DFT results

HSE06 run on orthorhombic AgCNS (Pnnm) finished: lattice parameter a = 7.197 Å, cell length b = 11.47 Å, c-axis lattice parameter = 4.271 Å [experiment: a = 7.043, b = 11.219, c = 4.083 Å (diffraction, on the paper's own axes)]
DD-r²SCANH run on orthorhombic PdK2O2 (Cmc21), neutral interstitial Li atom, supercell size: 30 atoms (remark: doubtful) finished: calculated largest eigenvalue gap in the neighborhood of the Fermi level = 2.766 eV
r2SCAN run on Hf2Cr3Al (R-3m), Ge substituting for Al, 1 in 4 finished: DOS within ~0.4 eV of EF = 1.020 states/eV per atom
HSE06 run on tetragonal SnBeSb2 (I-42d), (110) facet, 6.4-Å-thick slab finished: work function Φ = 4.88 eV
HISS run on tetragonal CuScOS (P4/nmm), (100) facet, 7.2-Å-thick slab (remark: doubtful: the cells may differ in a second way, such as a distortion that only some of them made, so their differences needn't come from the stated change) finished: calculated VBM–CBM gap = 2.95 eV
PBEsol+SOC run on cubic Ir2MnHf (Fm-3m), (110) facet, 6.7-Å-thick slab finished: DOS within ~0.2 eV of EF = 0.771 states/eV per atom, highest spin magnetic moment among all atomic sites = 3.873 μ_B, highest atom-resolved orbital moment mL in absolute value = 0.104 μ_B
HSE12s run on Au5Ag4 (I4/mmm) finished: DOS within ~0.2 eV of EF = 0.226 states/eV per atom
r²SCAN+SOC run on tetragonal Mo3NbTa2 (P4/mmm), (110) facet, 9.0-Å-thick slab finished: DOS within ~0.2 eV of EF = 0.817 states/eV per atom
r2SCAN run on hexagonal AlZn2Y3Mg3 (P-62m), (10-10) facet, 13.1-Å-thick slab finished: work function Φ = 3.16 eV
PET-OMAD-S (machine-learned potential) run on Sc4S3 (Cmmm), Br substituting for S (site 1 of 2), 1 in 12 finished: substitutional energy = 2.07 eV
vdW-DF-cx run on L12 ZrPt3 (Pm-3m), (111) surface, 6.9 Å film finished: work function Φ = 4.86 eV
r2SCAN run on orthorhombic CuAu2 (Pnma), (001) facet, 8.3-Å-thick slab finished: DOS within ~0.2 eV of EF = 0.323 states/eV per atom
WC run on TaNi6Zn (P4/mmm), neutral Ni vacancy (next to 8 Ni, 2 Ta and 2 Zn), 32-atom cell finished: DOS within ~0.4 eV of EF = 0.848 states/eV per atom
r²SCAN+SOC run on tetragonal In4Ba9 (I4/m), (101) facet, 16.2-Å-thick slab finished: work function Φ = 2.23 eV
r²SCAN+rVV10 run on PdN2O6 (P21/c), sheet, 1 layer finished: E_vac − E_CBM = 5.31 eV
HSE06 run on hexagonal Al3RuNb2 (P63/mmc) (remark: doubtful: the average over energy may be far from the value at the Fermi level itself, and can even change the other way) finished: DOS within ~0.4 eV of EF = 0.494 states/eV per atom
SG4 run on monoclinic Cu5Mg (C2/m), (100) facet, 3.9-Å-thick slab finished: DOS within ~0.2 eV of EF = 0.328 states/eV per atom
r2SCAN run on BaCaN4 (C2), neutral Ca vacancy, 24-atom cell finished: DOS within ~0.4 eV of EF = 0.460 states/eV per atom
HSEsol run on hexagonal Fe3RuY2 (P63/mmc) finished: DOS within ~0.4 eV of EF = 0.510 states/eV per atom, spin polarisation of the electronic states near the Fermi level = -39.00 %, highest spin magnetic moment among all atomic sites = 2.947 μ_B
MACE-MPA-0 (machine-learned potential) run on EuFe4P12 (Im-3), neutral P-on-Fe antisite, 34-atom cell, from the pure elements finished: formation energy = 2.35 eV
PBEsol run on NbAu2 (P6/mmm), Mn substituting for Au, 1 in 18 (remark: doubtful) finished: substitutional energy = 0.70 eV
r2SCAN run on monoclinic V3Ti5C4 (Cm), neutral C vacancy (site 1 of 4), supercell size: 36 atoms finished: DOS within ~0.4 eV of EF = 0.746 states/eV per atom
r²SCAN+SOC run on ZrPdAg (P63/mmc), neutral Zr-on-Pd antisite, 36-atom cell finished: DOS within ~0.4 eV of EF = 0.714 states/eV per atom
HSE06+D3(BJ) run on BiSbSe3 (Pmn21), sheet, 2 layers finished: calculated VBM–CBM gap = 1.25 eV